## CN3NbW3 (space group P3m1)
LDA results
density of states within about 0.2 eV of the Fermi energy: 0.385 states/eV per atom

## intermetallic AgCuAu2Sn2 (space group Immm), (010)-plane biaxial strain: +2%, cell clamped out of plane
PBE results
density of states within about 0.2 eV of the Fermi energy: 0.381 states/eV per atom
mean in-plane stress (negative in compression): 3.192 GPa

## intermetallic RhCu5Al2 (space group R-3m)
rev-vdW-DF2 results
density of states within about 0.2 eV of the Fermi energy: 0.308 states/eV per atom

## TlAsSi2N4 (space group I-4), at 4 GPa
LDA results
density of states within about 0.2 eV of the Fermi energy: 0.446 states/eV per atom

## ScTaP2Cl2 (space group P2/m), at 4 GPa
PBE+D3(BJ) results
density of states within about 0.2 eV of the Fermi energy: 0.398 states/eV per atom

## tetragonal BCr
WC results
density of states within about 0.2 eV of the Fermi energy: 0.519 states/eV per atom

## In2TeS (space group R-3m)
PBEsol results
density of states within about 0.2 eV of the Fermi energy: 0.495 states/eV per atom
mean Fermi speed: 7.100 10⁵ m/s

## intermetallic ZnAl2 (space group P-3m1)
PBEsol results
remark: doubtful: the k-mesh, or the interpolation on it, may be too coarse
density of states within about 0.2 eV of the Fermi energy: 0.364 states/eV per atom

## cubic Laves phase HfV2
LDA results
density of states within about 0.2 eV of the Fermi energy: 2.220 states/eV per atom

## Ga2NP (space group R3m)
PBE results
density of states within about 0.2 eV of the Fermi energy: 0.079 states/eV per atom

## intermetallic LiPd (space group P-6m2)
WC+SOC results
density of states within about 0.2 eV of the Fermi energy: 0.322 states/eV per atom
mean Fermi speed: 7.457 10⁵ m/s

## ZrMoTe4 (space group P-6m2), +1.5% biaxial strain in the (0001) plane
rev-vdW-DF2 results
density of states within about 0.2 eV of the Fermi energy: 0.277 states/eV per atom
strain energy per atom: 3.713 meV atom⁻¹
mean in-plane stress (negative in compression): 1.513 GPa

## LaCrGe3 (lanthanum chromium germanide) (space group P63/mmc), (11-20) plane strained biaxially by +1.5%
r²SCAN results
density of states within about 0.2 eV of the Fermi energy: 0.428 states/eV per atom
spin polarization near the Fermi level: 45.98 %
largest local spin magnetic moment μ_spin: 2.541 μB
experiment: unstrained LaCrGe3 (hexagonal perovskite, P63/mmc): ordered moment = 1.4 μB (for Cr, 5 K, neutron powder diffraction)

## AlCuOSe (space group R3m)
LDA results
density of states within about 0.2 eV of the Fermi energy: 0.163 states/eV per atom
mean Fermi speed: 3.915 10⁵ m/s

## WCrN2 (tungsten chromium nitride) (space group P-3m1)
PBE results
density of states within about 0.2 eV of the Fermi energy: 0.685 states/eV per atom
mean Fermi speed: 4.387 10⁵ m/s
spin polarization near the Fermi level: 2.37 %
largest local spin magnetic moment μ_spin: 0.093 μB

## MnCoPt3Pd3 (space group P-4m2)
PBE results
remark: doubtful
density of states within about 0.2 eV of the Fermi energy: 1.144 states/eV per atom

## intermetallic Al2WMo (space group C2/m), (001) plane strained biaxially by +1%
r²SCAN results
density of states within about 0.2 eV of the Fermi energy: 0.471 states/eV per atom
mean Fermi speed: 6.704 10⁵ m/s
strain energy per atom: 3.637 meV atom⁻¹
mean in-plane stress (negative in compression): 3.782 GPa

## AuIn2Sn2Sb (gold indium tin antimonide) (space group R3m), (0001) plane strained biaxially by +1.2%
rev-vdW-DF2 results
density of states within about 0.2 eV of the Fermi energy: 0.470 states/eV per atom
mean in-plane stress (negative in compression): 0.390 GPa

## MgCo2Sn2S2 (magnesium cobalt tin sulfide) (space group C2/m), (001) plane strained biaxially by -1.5%
PBE results
density of states within about 0.2 eV of the Fermi energy: 0.483 states/eV per atom
spin polarization near the Fermi level: 5.31 %
largest local spin magnetic moment μ_spin: 0.400 μB
strain energy per atom: 3.107 meV atom⁻¹
mean in-plane stress (negative in compression): -1.784 GPa

## LuNi2B2C (space group I4/mmm), +0.5% biaxial strain in the (110) plane
r²SCAN results
density of states within about 0.2 eV of the Fermi energy: 0.477 states/eV per atom
strain energy per atom: 0.590 meV atom⁻¹
mean in-plane stress (negative in compression): 2.094 GPa

## MnNPSn (space group P3m1), uniaxial strain ∥ [1-100]: -0.5%
PBE results
density of states within about 0.2 eV of the Fermi energy: 0.497 states/eV per atom
mean Fermi speed: 3.205 10⁵ m/s
spin polarization near the Fermi level: -21.67 %
largest local spin magnetic moment μ_spin: 2.457 μB

## ZrMoP2 (zirconium molybdenum phosphide) (space group Imm2), uniaxial strain ∥ [001]: +1.5%
PBEsol results
density of states within about 0.2 eV of the Fermi energy: 0.298 states/eV per atom
strain energy per atom: 1.936 meV atom⁻¹
uniaxial tensile stress (negative in compression): 2.657 GPa

## HfTiSe4 (hafnium titanium selenide) (space group I-4m2)
PBE results
remark: doubtful
density of states within about 0.2 eV of the Fermi energy: 0.177 states/eV per atom

## In2PbP2 (indium lead phosphide) (space group Cmcm)
PBEsol results
remark: doubtful: the k-mesh, or the interpolation on it, may be too coarse
density of states within about 0.2 eV of the Fermi energy: 0.298 states/eV per atom